Calculated properties

Q: What does PBEsol give for tetragonal AuAlSnSe4 (space group I-4)?
A: The volume is 25.8 Å³ per atom.

Task: estimate the WC result for rhombohedral NaRb2Ag3BiSb (space group R3m).
Answer: theoretical band gap 0.97 eV

Task: estimate the PBEsol result for Zr3PdSi3 (space group C2/m).
Answer: volume 16.9 Å³ per atom

Task: estimate the TASK result for CaPtP6 (space group C2/m) (on the lattice of SrPtP6).
Answer: theoretical smallest direct gap 1.187 eV

Task: estimate the r2SCAN result for SnSeO5 (space group C2/c).
Answer: mean electron effective mass 0.45 electron masses

Task: estimate the PET-OMat-S+D3(BJ) (machine-learned potential) result for GeGaBiSe (space group P3m1).
Answer: shear modulus (Hill average) 17.20 GPa, Young's modulus (Hill average) 43.79 GPa, elastic constant C11 73.53 GPa, elastic constant C12 23.85 GPa, elastic constant C13 19.73 GPa and elastic constant C33 35.60 GPa

Task: estimate the LDA result for triclinic C10H22MgN4O16P4 (space group P-1) (at 8 GPa).
Answer: hole mass (harmonic mean over directions) 3.505 m_e

Q: What does HISS give for tetragonal Pt4Ni3Sn (space group I4/mmm) (no spin) (remark: doubtful: it includes the strain energy of another functional's geometry)?
A: The energy relative to the ferromagnetic start is 826.4 meV per Ni atom.

Q: What does SCAN give for cubic MoF3 (space group Pm-3m)?
A: The largest spin moment on one atom is 2.538 μB.
Measurements on MoF3 (rhombohedral VF3 type, R-3c) find an ordered moment of 3 μB (for Mo, approximate, neutron diffraction).

Q: What does HSE06 give for orthorhombic Ta3W3Mo2 (space group Cmm2)?
A: The formation energy is -0.05 eV per atom.

Task: estimate the r2SCAN result for cubic KNiCl3 (space group Pm-3m) (remark: not the ground state; doubtful).
Answer: density of states within about 0.2 eV of the Fermi level 0.326 states/eV per atom, shear modulus (Hill average) 27.90 GPa, Young's modulus (Hill average) 70.72 GPa, elastic constant C11 87.21 GPa, elastic constant C12 32.45 GPa and elastic constant C44 28.25 GPa

Task: estimate the HSE06 result for trigonal Mn2MoS2Se4 (space group P3m1).
Answer: theoretical band gap 0.00 eV

Task: estimate the PBEsol result for tetragonal K2Mg2SbBi (space group I-4m2).
Answer: energy relative to the P4mm order -0.338 meV/atom

Task: estimate the vdW-DF2 result for orthorhombic Ni2Cu2Sn3 (space group Amm2).
Answer: formation energy 0.14 eV per atom

Task: estimate the PET-OMat-S (machine-learned potential) result for tetragonal MgTaPdAu (space group P4mm).
Answer: formation energy -0.38 eV per atom

Task: estimate the r2SCAN result for vacancy-ordered double perovskite Cs2TeBr6.
Answer: density 4.271 g/cm³, mean distance to the nearest neighbour 2.988 Å, lattice constant a 11.07 Å and mean distance from the Te site to its 6 nearest neighbours 2.724 Å
Experiment gives it a = 10.888 Å (diffraction).